Computed values

Q: What does GGA-PBEsol give for the Co_Rh defect in tetragonal Rh2Ir3 (I4/mmm) (site fraction 1/10)?
A: The average DOS within approximately ±0.4 eV of the Fermi level is 1.117 states/eV per atom, the spin polarization ratio near the Fermi energy is 0.53 % and the largest on-site spin moment is 1.342 Bohr magnetons.

Q: What does PBEsol+SOC give for cubic CoRuMnV (F-43m)?
A: The average DOS within approximately ±0.2 eV of the Fermi level is 0.632 states/eV per atom, the largest on-site spin moment is 3.164 Bohr magnetons and the maximum magnitude of the site-projected orbital moment is 0.049 Bohr magnetons.

Task: estimate the TM result for a neutral Ni vacancy (site 1 of 2) in Ni2CuAl3 (P21/m) (24-atom cell, from the pure elements) (remark: doubtful: it includes the strain energy of another functional's geometry).
Answer: defect formation energy 1.52 eV

Task: estimate the optB86b-vdW result for tetragonal RhRu4Sc5 (101) (P4/mmm) (t_film = 9.3 Å).
Answer: electron work function 3.78 eV

Task: estimate the PET-OMat-S (machine-learned potential) result for the Ca_Sc defect in hexagonal Sc2KRbS4 (P-6m2) (site fraction 1/8).
Answer: energy of substitution 1.60 eV

Q: What does r²SCAN give for rhombohedral Ag7MgAu4Pt4 (R3m)?
A: The calculated density is 14.64 g/cm3, the average nearest-neighbour interatomic distance is 2.813 Å, the lattice parameter a is 5.710 Å, the c is 28.30 Å, the mean bond length at the Ag site for 12-fold coordination is 2.869 Å and the mean bond length at the Mg site for 12-fold coordination is 2.852 Å.

Q: What does r²SCAN give for a neutral B vacancy in AgBGeO4 (I-4) (28-atom cell, from the pure elements)?
A: The defect formation energy is 7.77 eV.

Task: estimate the DFT-LDA result for the La_Hg[0] defect in cubic TlHg2La (Fm-3m) (32-atom simulation cell).
Answer: average DOS within approximately ±0.4 eV of the Fermi level 0.529 states/eV per atom

Task: estimate the r²SCAN+D3(BJ) result for the V_S[0] defect (site 8 of 8) in trigonal SnTiHf2S8 (P3m1) (36-atom simulation cell) (remark: doubtful: the moment doesn't fit the electron count, so bands are partly filled on this k-mesh).
Answer: net spin magnetic moment per cell 0.998 Bohr magnetons and largest on-site spin moment 0.119 Bohr magnetons

Q: What does HSE give for the V_Ir[0] defect in rhombohedral IrRu4 (R-3m) (35-atom host supercell, Ru-rich regime) (remark: doubtful: it includes the strain energy of another functional's geometry)?
A: The defect formation energy is 3.41 eV.

Task: estimate the PBEsol+D3(BJ) result for InGaSe3 (C2/m).
Answer: reciprocal of the direction-averaged inverse hole effective mass 0.814 m_0

Task: estimate the r²SCAN+SOC result for orthorhombic PdRbCsS2 (010) (Imm2) (t_film = 11.0 Å).
Answer: conduction band minimum below the vacuum level 3.42 eV

Task: estimate the HSE result for tetragonal Au3Hf2 (100) (P4/nmm) (t_film = 3.5 Å).
Answer: electron work function 4.10 eV

Q: What does r²SCAN+rVV10 give for hexagonal Ga3Ni2RhZr3 (10-10) (P-62m) (t_film = 12.0 Å)?
A: The calculated VBM–CBM gap is 0.00 eV.

Task: estimate the GGA-PBEsol result for trigonal Ta3KRb2O9 (P3m1).
Answer: bulk elastic modulus 157 GPa

Task: estimate the r²SCAN result for the V_Zn[0] defect (4-fold site) in tetragonal Ga5Zn3Sr2 (P-4m2) (30-atom simulation cell).
Answer: average outward relaxation of the first-neighbor shell around the defect -0.029 Å and displacement d_max of the most displaced host atom 0.198 Å

When bulk CdTe (F-43m) is measured, the band gap is 1.51 eV (single crystal, 300 K, optical absorption).
Q: What does vdW-DF3-opt1 give for orthorhombic CdTe (110) (Pbca) (t_film = 9.0 Å)?
A: The calculated VBM–CBM gap is 1.15 eV.

Q: What does DFT-LDA give for trigonal ordered Ga0.5Al0.5As (11-20) (P-3m1) (t_film = 11.2 Å)?
A: The electron work function is 5.57 eV.

Q: What does BLYP give for the (010) surface of Sr2AgGa (Amm2) (4.5 Å film) (remark: doubtful)?
A: The average DOS within approximately ±0.2 eV of the Fermi level is 0.690 states/eV per atom.

Q: What does PET-OMAD-S (machine-learned potential) give for tetragonal ordered Hf0.25Zr0.75N (110) (P4/mmm) (t_film = 11.4 Å)?
A: The surface energy per unit area is 1.43 J/m^2.

Task: estimate the r²SCAN-L result for the Nb_Hf defect in monoclinic SnHfSr2O6 (P21/c) (site fraction 1/4).
Answer: net spin magnetic moment per cell 1 Bohr magnetons and largest on-site spin moment 0.739 Bohr magnetons

Q: What does r²SCAN+rVV10 give for tetragonal Ir2WTi3 (110) (P4/mmm) (t_film = 8.8 Å)?
A: The average DOS within approximately ±0.2 eV of the Fermi level is 0.821 states/eV per atom.

Task: estimate the HSE result for the Ge_Si[0] defect (next to 5 Si and 5 W) in orthorhombic W3GeSi5 (Fmm2) (27-atom simulation cell).
Answer: average DOS within approximately ±0.4 eV of the Fermi level 0.078 states/eV per atom

Task: estimate the r²SCAN result for hexagonal NpI3 (0001) (P63/m) (t_film = 6.8 Å) (remark: not the ground state).
Answer: conduction band minimum below the vacuum level 4.75 eV

Task: estimate the GGA-PBEsol result for monoclinic Cu3Au2Ni4 (C2/m).
Answer: calculated VBM–CBM gap 0.00 eV

Task: estimate the vdW-DF-cx result for orthorhombic GaNi2Y2 (100) (Immm) (t_film = 4.1 Å).
Answer: average DOS within approximately ±0.2 eV of the Fermi level 1.120 states/eV per atom

Q: What does SG4 give for a slab cut parallel to the (001) plane of CuZrHfSi4 (thickness: approx. 7 Å, indexing: ordered cell)?
A: The electron work function is 4.25 eV.

Q: What does GGA-PBEsol give for K substituting for Ba in BaMgSnAs2 (Cc) (1 in 6)?
A: The lattice parameter a is 4.529 Å, the b is 17.00 Å, the c is 7.052 Å, the mean distance between the dopant and its 11 nearest neighbours is 3.583 Å and the relative change in volume per atom is -0.809 %.

Task: estimate the HSE12 result for monoclinic Sn3ZrS5BrTe2 (Cm) (closely spaced impurity pair).
Answer: average DOS within approximately ±0.4 eV of the Fermi level 0.197 states/eV per atom

Q: What does HSE12s give for orthorhombic IrTiSc (100) (Pnma) (t_film = 9.7 Å) (remark: doubtful: it includes the strain energy of another functional's geometry)?
A: The surface energy per unit area is 1.96 J/m^2.

Q: What does r²SCAN+D3(BJ) give for the Ca_Lu defect in monoclinic Ti2Lu2O7 (C2/m) (site fraction 1/6) (remark: doubtful: the moment doesn't fit the electron count, so bands are partly filled on this k-mesh)?
A: The net spin magnetic moment per cell is 0.872 Bohr magnetons and the largest on-site spin moment is 0.075 Bohr magnetons.

Q: What does HISS give for B2 IrSc (110) (Pm-3m) (t_film = 11.3 Å)?
A: The calculated VBM–CBM gap is 0.00 eV.